Formula & Space group & Case & Method & Volume [Å³ per atom] & experiment \\
\hline
C4H8N2O4 & C2/m, #12 & at 4 GPa & HSE06+D3 & 8.1 & C4H8N2O4 (C2/m) at ambient pressure: volume 9.35 Å³/atom (diffraction) \\